formula	space group	case	method	calculated band gap [eV]	measured
monoclinic In3GaAlSb5	Pm, No. 6	-	PBE	0.00	-
wurtzite GaP	P63mc	-	HSE06@PBE	2.14	GaP (P63mc): band gap = 2.19 eV (nanostructure, film, 10 K, photoluminescence excitation)
Ga3Al5As8	Cm	-	HSE06	1.91	-
zinc-blende SiGe	F-43m, No. 216	-	PBE+D2	0.54	Si0.5Ge0.5 (alloy, amorphous): optical gap = 1.45 eV (film, hydrogenated a-Si,Ge:H, about 50 at.% Ge, glow discharge, Tauc plot)
cubic cesium hexafluorogermanate	Fm-3m, No. 225	-	HSE06@PBE	8.29	-
In3GaP4	Cm	-	PBEsol	0.49	In0.75Ga0.25P (P63mc): band gap = 1.6 eV (nanostructure, 10 K, photoluminescence assigned to band-to-band emission)
ZnGeN2	R-3m	-	HSE06@PBE	1.85	ZnGeN2 (Pna21): band gap = 3.4 eV (vapor-liquid-solid grown, photoluminescence)
magnesium titanate	-	(0001)-oriented slab, about 9 Å thick	LAK	2.72	-
monoclinic ZrSnS2Se2	P2/m, No. 10	-	PBE+rVV10L	0.00	-
Co4HfZrSi4	C2/m	-	PBE	0.00	-
cubic AlIn3As4	P-43m, No. 215	-	HSE03	0.58	-
tetragonal ScAlN2	P4/mmm, No. 123	-	PBE0	2.53	-
bismuth triiodide	-	2D form	LDA	2.48	-
monoclinic PtSeS	P2_1/c, No. 14	-	HSEsol	1.68	-
monoclinic manganese pyrovanadate	C2/m, No. 12	-	AM05	0.15	band gap = 1.75 eV (beta, monoclinic thortveitite-like, powder, UV-vis diffuse reflectance)
hexagonal gadolinium oxide	P-3m1, No. 164	(0001) face, 11.9 Å film	PBE	2.94	bulk Gd2O3 (bixbyite, Ia-3): band gap = 5.3 eV
rhombohedral LaGaO3	R-3c	-	PBE	3.36	LaGaO3 (orthorhombic perovskite, Pnma): band gap = 4.4 eV
trigonal In6SbAs2P3	P31m, No. 157	(10-10) face, 13.0 Å film	HSE06	1.45	-
orthorhombic Sb2SeSI2	Pmc2_1, No. 26	-	HSE06	1.91	-
monoclinic GaAl5P2As4	Cm, No. 8	(010) face, 18.0 Å film	PBE	0.99	-
Tl2ZnGeSe4	I-42m	(100) surface, 11.9 Å film	HSE06@PBE	1.10	-
tetragonal K2ReI4Cl2	I4/mmm, No. 139	-	HSE06	1.96	-
AlBN2	-	sheet	PBE	3.34	-
AlBNAs	R3m	-	HSE06@PBE	0.96	-